{"compound": "NdPdBr", "space_group": "No. 164", "method": "r2SCAN+rVV10", "κ_L along a at 300 K (BTE, r2SCAN) [W/m-K]": 1.91, "lattice thermal cond. κ_latt ∥ b (T = 300 K, r2SCAN, Boltzmann eq.) [W/m-K]": 1.91, "c-axis κ_lat at 300 K from first-principles Boltzmann transport (r²SCAN) [W/m-K]": 0.56, "thermal-conductivity-weighted median phonon mean free path at 300 K from r2SCAN BTE calculations [nm]": 9.9, "direction-averaged phonon thermal conductivity of the isotopically pure crystal at 300 K from the Boltzmann transport equation with r2SCAN [W/m-K]": 1.46, "four-phonon scattering fraction for heat-carrying modes at 300 K from the Boltzmann transport equation with r2SCAN [%]": 10.0}
{"compound": "CuAu-I InAlAs2", "method": "r²SCAN", "κ_L along a at 300 K (BTE, r2SCAN) [W/m-K]": 27.98, "lattice thermal cond. κ_latt ∥ b (T = 300 K, r2SCAN, Boltzmann eq.) [W/m-K]": 27.98, "c-axis κ_lat at 300 K from first-principles Boltzmann transport (r²SCAN) [W/m-K]": 20.49, "thermal-conductivity-weighted median phonon mean free path at 300 K from r2SCAN BTE calculations [nm]": 207.4, "direction-averaged phonon thermal conductivity of the isotopically pure crystal at 300 K from the Boltzmann transport equation with r2SCAN [W/m-K]": 25.55, "four-phonon scattering fraction for heat-carrying modes at 300 K from the Boltzmann transport equation with r2SCAN [%]": 13.4}
{"compound": "wolframite-type zinc tungsten oxide", "method": "r²SCAN", "κ_L along a at 300 K (BTE, r2SCAN) [W/m-K]": 4.17, "lattice thermal cond. κ_latt ∥ b (T = 300 K, r2SCAN, Boltzmann eq.) [W/m-K]": 2.60, "c-axis κ_lat at 300 K from first-principles Boltzmann transport (r²SCAN) [W/m-K]": 6.37, "thermal-conductivity-weighted median phonon mean free path at 300 K from r2SCAN BTE calculations [nm]": 12.1, "direction-averaged phonon thermal conductivity of the isotopically pure crystal at 300 K from the Boltzmann transport equation with r2SCAN [W/m-K]": 4.41, "four-phonon scattering fraction for heat-carrying modes at 300 K from the Boltzmann transport equation with r2SCAN [%]": 8.0, "experiment": "thermal conductivity 4.54 W/(m K) (along c, 300 K, steady-state longitudinal heat flow)"}
{"compound": "HgZnS2", "space_group": "No. 160", "method": "r²SCAN", "κ_L along a at 300 K (BTE, r2SCAN) [W/m-K]": 2.00, "lattice thermal cond. κ_latt ∥ b (T = 300 K, r2SCAN, Boltzmann eq.) [W/m-K]": 2.00, "c-axis κ_lat at 300 K from first-principles Boltzmann transport (r²SCAN) [W/m-K]": 1.18, "thermal-conductivity-weighted median phonon mean free path at 300 K from r2SCAN BTE calculations [nm]": 9.0, "direction-averaged phonon thermal conductivity of the isotopically pure crystal at 300 K from the Boltzmann transport equation with r2SCAN [W/m-K]": 1.75, "four-phonon scattering fraction for heat-carrying modes at 300 K from the Boltzmann transport equation with r2SCAN [%]": 30.5}
{"compound": "calcium tellurate", "space_group": "No. 60", "method": "r²SCAN", "κ_L along a at 300 K (BTE, r2SCAN) [W/m-K]": 4.98, "lattice thermal cond. κ_latt ∥ b (T = 300 K, r2SCAN, Boltzmann eq.) [W/m-K]": 4.24, "c-axis κ_lat at 300 K from first-principles Boltzmann transport (r²SCAN) [W/m-K]": 7.73, "thermal-conductivity-weighted median phonon mean free path at 300 K from r2SCAN BTE calculations [nm]": 52.9, "direction-averaged phonon thermal conductivity of the isotopically pure crystal at 300 K from the Boltzmann transport equation with r2SCAN [W/m-K]": 5.72, "four-phonon scattering fraction for heat-carrying modes at 300 K from the Boltzmann transport equation with r2SCAN [%]": 3.5}
{"compound": "YAG (Y3Al5O12)", "space_group": "Ia-3d", "method": "r²SCAN", "κ_L along a at 300 K (BTE, r2SCAN) [W/m-K]": 9.61, "lattice thermal cond. κ_latt ∥ b (T = 300 K, r2SCAN, Boltzmann eq.) [W/m-K]": 9.61, "c-axis κ_lat at 300 K from first-principles Boltzmann transport (r²SCAN) [W/m-K]": 9.61, "thermal-conductivity-weighted median phonon mean free path at 300 K from r2SCAN BTE calculations [nm]": 176.4, "direction-averaged phonon thermal conductivity of the isotopically pure crystal at 300 K from the Boltzmann transport equation with r2SCAN [W/m-K]": 9.67, "four-phonon scattering fraction for heat-carrying modes at 300 K from the Boltzmann transport equation with r2SCAN [%]": 2.1, "experiment": "thermal conductivity 12.6 W/(m K) (298 K), thermal conductivity 0.13 W/(cm K), or 13 W/(m K) (300 K)"}
{"compound": "Sc2WO6", "space_group": "No. 136", "method": "r²SCAN", "κ_L along a at 300 K (BTE, r2SCAN) [W/m-K]": 10.46, "lattice thermal cond. κ_latt ∥ b (T = 300 K, r2SCAN, Boltzmann eq.) [W/m-K]": 10.46, "c-axis κ_lat at 300 K from first-principles Boltzmann transport (r²SCAN) [W/m-K]": 9.48, "thermal-conductivity-weighted median phonon mean free path at 300 K from r2SCAN BTE calculations [nm]": 52.5, "direction-averaged phonon thermal conductivity of the isotopically pure crystal at 300 K from the Boltzmann transport equation with r2SCAN [W/m-K]": 10.18, "four-phonon scattering fraction for heat-carrying modes at 300 K from the Boltzmann transport equation with r2SCAN [%]": 7.3}
{"compound": "ScGa3N4", "space_group": "No. 8", "method": "r²SCAN", "κ_L along a at 300 K (BTE, r2SCAN) [W/m-K]": 61.00, "lattice thermal cond. κ_latt ∥ b (T = 300 K, r2SCAN, Boltzmann eq.) [W/m-K]": 81.58, "c-axis κ_lat at 300 K from first-principles Boltzmann transport (r²SCAN) [W/m-K]": 58.27, "thermal-conductivity-weighted median phonon mean free path at 300 K from r2SCAN BTE calculations [nm]": 158.4, "direction-averaged phonon thermal conductivity of the isotopically pure crystal at 300 K from the Boltzmann transport equation with r2SCAN [W/m-K]": 69.84, "four-phonon scattering fraction for heat-carrying modes at 300 K from the Boltzmann transport equation with r2SCAN [%]": 3.0}
{"compound": "GaNbO4", "space_group": "C2/m", "method": "r²SCAN", "κ_L along a at 300 K (BTE, r2SCAN) [W/m-K]": 7.66, "lattice thermal cond. κ_latt ∥ b (T = 300 K, r2SCAN, Boltzmann eq.) [W/m-K]": 11.04, "c-axis κ_lat at 300 K from first-principles Boltzmann transport (r²SCAN) [W/m-K]": 8.74, "thermal-conductivity-weighted median phonon mean free path at 300 K from r2SCAN BTE calculations [nm]": 55.0, "direction-averaged phonon thermal conductivity of the isotopically pure crystal at 300 K from the Boltzmann transport equation with r2SCAN [W/m-K]": 9.24, "four-phonon scattering fraction for heat-carrying modes at 300 K from the Boltzmann transport equation with r2SCAN [%]": 5.8}
{"compound": "In8SbAs7", "space_group": "No. 216", "method": "r²SCAN", "remark": "without scattering by electrons", "κ_L along a at 300 K (BTE, r2SCAN) [W/m-K]": 16.43, "lattice thermal cond. κ_latt ∥ b (T = 300 K, r2SCAN, Boltzmann eq.) [W/m-K]": 16.43, "c-axis κ_lat at 300 K from first-principles Boltzmann transport (r²SCAN) [W/m-K]": 16.43, "direction-averaged phonon thermal conductivity of the isotopically pure crystal at 300 K from the Boltzmann transport equation with r2SCAN [W/m-K]": 16.47, "maximum directional lattice thermal conductivity at 300 K from the Boltzmann transport equation with r2SCAN [W/m-K]": 16.43}
{"compound": "Zn2Te3O8", "space_group": "No. 15", "method": "r²SCAN", "κ_L along a at 300 K (BTE, r2SCAN) [W/m-K]": 1.93, "lattice thermal cond. κ_latt ∥ b (T = 300 K, r2SCAN, Boltzmann eq.) [W/m-K]": 1.65, "c-axis κ_lat at 300 K from first-principles Boltzmann transport (r²SCAN) [W/m-K]": 1.98, "thermal-conductivity-weighted median phonon mean free path at 300 K from r2SCAN BTE calculations [nm]": 12.3, "direction-averaged phonon thermal conductivity of the isotopically pure crystal at 300 K from the Boltzmann transport equation with r2SCAN [W/m-K]": 1.81, "four-phonon scattering fraction for heat-carrying modes at 300 K from the Boltzmann transport equation with r2SCAN [%]": 16.0}
{"compound": "SrZnCl4", "space_group": "No. 88", "method": "r²SCAN", "κ_L along a at 300 K (BTE, r2SCAN) [W/m-K]": 1.48, "lattice thermal cond. κ_latt ∥ b (T = 300 K, r2SCAN, Boltzmann eq.) [W/m-K]": 1.48, "c-axis κ_lat at 300 K from first-principles Boltzmann transport (r²SCAN) [W/m-K]": 1.19, "thermal-conductivity-weighted median phonon mean free path at 300 K from r2SCAN BTE calculations [nm]": 14.6, "direction-averaged phonon thermal conductivity of the isotopically pure crystal at 300 K from the Boltzmann transport equation with r2SCAN [W/m-K]": 1.40, "four-phonon scattering fraction for heat-carrying modes at 300 K from the Boltzmann transport equation with r2SCAN [%]": 11.6}
{"compound": "Mg2SnS4", "space_group": "No. 62", "method": "r²SCAN", "κ_L along a at 300 K (BTE, r2SCAN) [W/m-K]": 1.90, "lattice thermal cond. κ_latt ∥ b (T = 300 K, r2SCAN, Boltzmann eq.) [W/m-K]": 2.85, "c-axis κ_lat at 300 K from first-principles Boltzmann transport (r²SCAN) [W/m-K]": 3.45, "thermal-conductivity-weighted median phonon mean free path at 300 K from r2SCAN BTE calculations [nm]": 31.7, "direction-averaged phonon thermal conductivity of the isotopically pure crystal at 300 K from the Boltzmann transport equation with r2SCAN [W/m-K]": 2.78, "Γ_4ph/Γ_total of heat-carrying phonons (r2SCAN, 300 K) [%]": 6.47}
{"compound": "magnesium scandium selenide spinel", "method": "r2SCAN+rVV10", "κ_L along a at 300 K (BTE, r2SCAN) [W/m-K]": 7.11, "lattice thermal cond. κ_latt ∥ b (T = 300 K, r2SCAN, Boltzmann eq.) [W/m-K]": 7.11, "c-axis κ_lat at 300 K from first-principles Boltzmann transport (r²SCAN) [W/m-K]": 7.11, "thermal-conductivity-weighted median phonon mean free path at 300 K from r2SCAN BTE calculations [nm]": 121.4, "direction-averaged phonon thermal conductivity of the isotopically pure crystal at 300 K from the Boltzmann transport equation with r2SCAN [W/m-K]": 7.24, "four-phonon scattering fraction for heat-carrying modes at 300 K from the Boltzmann transport equation with r2SCAN [%]": 8.0}
{"compound": "MgO", "space_group": "F-43m", "method": "r2SCAN+rVV10", "κ_L along a at 300 K (BTE, r2SCAN) [W/m-K]": 128.82, "lattice thermal cond. κ_latt ∥ b (T = 300 K, r2SCAN, Boltzmann eq.) [W/m-K]": 128.82, "c-axis κ_lat at 300 K from first-principles Boltzmann transport (r²SCAN) [W/m-K]": 128.82, "thermal-conductivity-weighted median phonon mean free path at 300 K from r2SCAN BTE calculations [nm]": 66.6, "direction-averaged phonon thermal conductivity of the isotopically pure crystal at 300 K from the Boltzmann transport equation with r2SCAN [W/m-K]": 145.51, "four-phonon scattering fraction for heat-carrying modes at 300 K from the Boltzmann transport equation with r2SCAN [%]": 4.1, "experiment": "MgO (Fm-3m): thermal conductivity 60 W/(m K) (295 K), thermal conductivity 40 W/(m K) (ceramic, 298 K, approximate typical value, dense, fine-grained)"}
{"compound": "K2PdAs2", "space_group": "No. 63", "method": "r²SCAN", "κ_L along a at 300 K (BTE, r2SCAN) [W/m-K]": 0.69, "lattice thermal cond. κ_latt ∥ b (T = 300 K, r2SCAN, Boltzmann eq.) [W/m-K]": 0.69, "c-axis κ_lat at 300 K from first-principles Boltzmann transport (r²SCAN) [W/m-K]": 1.01, "thermal-conductivity-weighted median phonon mean free path at 300 K from r2SCAN BTE calculations [nm]": 15.1, "direction-averaged phonon thermal conductivity of the isotopically pure crystal at 300 K from the Boltzmann transport equation with r2SCAN [W/m-K]": 0.80, "four-phonon scattering fraction for heat-carrying modes at 300 K from the Boltzmann transport equation with r2SCAN [%]": 11.4}
{"compound": "BiPtS", "space_group": "No. 198", "method": "r²SCAN", "remark": "without scattering by electrons; metallic, and in good metals electrons carry most of the heat; the lattice part leaves out scattering by electrons, so may be too high", "κ_L along a at 300 K (BTE, r2SCAN) [W/m-K]": 2.16, "lattice thermal cond. κ_latt ∥ b (T = 300 K, r2SCAN, Boltzmann eq.) [W/m-K]": 2.16, "c-axis κ_lat at 300 K from first-principles Boltzmann transport (r²SCAN) [W/m-K]": 2.16, "direction-averaged phonon thermal conductivity of the isotopically pure crystal at 300 K from the Boltzmann transport equation with r2SCAN [W/m-K]": 2.17, "maximum directional lattice thermal conductivity at 300 K from the Boltzmann transport equation with r2SCAN [W/m-K]": 2.16}
{"compound": "SrSnS3", "space_group": "No. 62", "method": "r2SCAN+rVV10", "κ_L along a at 300 K (BTE, r2SCAN) [W/m-K]": 1.81, "lattice thermal cond. κ_latt ∥ b (T = 300 K, r2SCAN, Boltzmann eq.) [W/m-K]": 4.08, "c-axis κ_lat at 300 K from first-principles Boltzmann transport (r²SCAN) [W/m-K]": 1.99, "thermal-conductivity-weighted median phonon mean free path at 300 K from r2SCAN BTE calculations [nm]": 23.4, "direction-averaged phonon thermal conductivity of the isotopically pure crystal at 300 K from the Boltzmann transport equation with r2SCAN [W/m-K]": 2.65, "four-phonon scattering fraction for heat-carrying modes at 300 K from the Boltzmann transport equation with r2SCAN [%]": 5.0}
{"compound": "Zn2TeSe", "space_group": "I-42d", "method": "r²SCAN", "κ_L along a at 300 K (BTE, r2SCAN) [W/m-K]": 11.14, "lattice thermal cond. κ_latt ∥ b (T = 300 K, r2SCAN, Boltzmann eq.) [W/m-K]": 11.14, "c-axis κ_lat at 300 K from first-principles Boltzmann transport (r²SCAN) [W/m-K]": 11.01, "thermal-conductivity-weighted median phonon mean free path at 300 K from r2SCAN BTE calculations [nm]": 110.8, "direction-averaged phonon thermal conductivity of the isotopically pure crystal at 300 K from the Boltzmann transport equation with r2SCAN [W/m-K]": 11.55, "four-phonon scattering fraction for heat-carrying modes at 300 K from the Boltzmann transport equation with r2SCAN [%]": 14.6}
{"compound": "In3GaO6", "space_group": "No. 148", "method": "r²SCAN", "κ_L along a at 300 K (BTE, r2SCAN) [W/m-K]": 12.47, "lattice thermal cond. κ_latt ∥ b (T = 300 K, r2SCAN, Boltzmann eq.) [W/m-K]": 12.47, "c-axis κ_lat at 300 K from first-principles Boltzmann transport (r²SCAN) [W/m-K]": 10.46, "thermal-conductivity-weighted median phonon mean free path at 300 K from r2SCAN BTE calculations [nm]": 112.3, "direction-averaged phonon thermal conductivity of the isotopically pure crystal at 300 K from the Boltzmann transport equation with r2SCAN [W/m-K]": 11.82, "four-phonon scattering fraction for heat-carrying modes at 300 K from the Boltzmann transport equation with r2SCAN [%]": 3.0}
{"compound": "Ca2AsI", "space_group": "R-3m", "method": "r2SCAN+rVV10", "κ_L along a at 300 K (BTE, r2SCAN) [W/m-K]": 2.88, "lattice thermal cond. κ_latt ∥ b (T = 300 K, r2SCAN, Boltzmann eq.) [W/m-K]": 2.88, "c-axis κ_lat at 300 K from first-principles Boltzmann transport (r²SCAN) [W/m-K]": 1.61, "thermal-conductivity-weighted median phonon mean free path at 300 K from r2SCAN BTE calculations [nm]": 11.1, "direction-averaged phonon thermal conductivity of the isotopically pure crystal at 300 K from the Boltzmann transport equation with r2SCAN [W/m-K]": 2.46, "four-phonon scattering fraction for heat-carrying modes at 300 K from the Boltzmann transport equation with r2SCAN [%]": 13.3}
{"compound": "Cd4Se3S", "space_group": "No. 25", "method": "r2SCAN+rVV10", "κ_L along a at 300 K (BTE, r2SCAN) [W/m-K]": 5.99, "lattice thermal cond. κ_latt ∥ b (T = 300 K, r2SCAN, Boltzmann eq.) [W/m-K]": 5.03, "c-axis κ_lat at 300 K from first-principles Boltzmann transport (r²SCAN) [W/m-K]": 5.65, "thermal-conductivity-weighted median phonon mean free path at 300 K from r2SCAN BTE calculations [nm]": 138.4, "direction-averaged phonon thermal conductivity of the isotopically pure crystal at 300 K from the Boltzmann transport equation with r2SCAN [W/m-K]": 5.66, "four-phonon scattering fraction for heat-carrying modes at 300 K from the Boltzmann transport equation with r2SCAN [%]": 42.3}
{"compound": "B20 RuGe", "space_group": "No. 198", "method": "r²SCAN", "κ_L along a at 300 K (BTE, r2SCAN) [W/m-K]": 8.95, "lattice thermal cond. κ_latt ∥ b (T = 300 K, r2SCAN, Boltzmann eq.) [W/m-K]": 8.95, "c-axis κ_lat at 300 K from first-principles Boltzmann transport (r²SCAN) [W/m-K]": 8.95, "thermal-conductivity-weighted median phonon mean free path at 300 K from r2SCAN BTE calculations [nm]": 33.7, "direction-averaged phonon thermal conductivity of the isotopically pure crystal at 300 K from the Boltzmann transport equation with r2SCAN [W/m-K]": 9.33, "four-phonon scattering fraction for heat-carrying modes at 300 K from the Boltzmann transport equation with r2SCAN [%]": 4.4}
{"compound": "LuTiSbO6", "space_group": "No. 149", "method": "r²SCAN", "κ_L along a at 300 K (BTE, r2SCAN) [W/m-K]": 9.10, "lattice thermal cond. κ_latt ∥ b (T = 300 K, r2SCAN, Boltzmann eq.) [W/m-K]": 9.10, "c-axis κ_lat at 300 K from first-principles Boltzmann transport (r²SCAN) [W/m-K]": 8.04, "thermal-conductivity-weighted median phonon mean free path at 300 K from r2SCAN BTE calculations [nm]": 55.8, "direction-averaged phonon thermal conductivity of the isotopically pure crystal at 300 K from the Boltzmann transport equation with r2SCAN [W/m-K]": 8.77, "four-phonon scattering fraction for heat-carrying modes at 300 K from the Boltzmann transport equation with r2SCAN [%]": 4.2}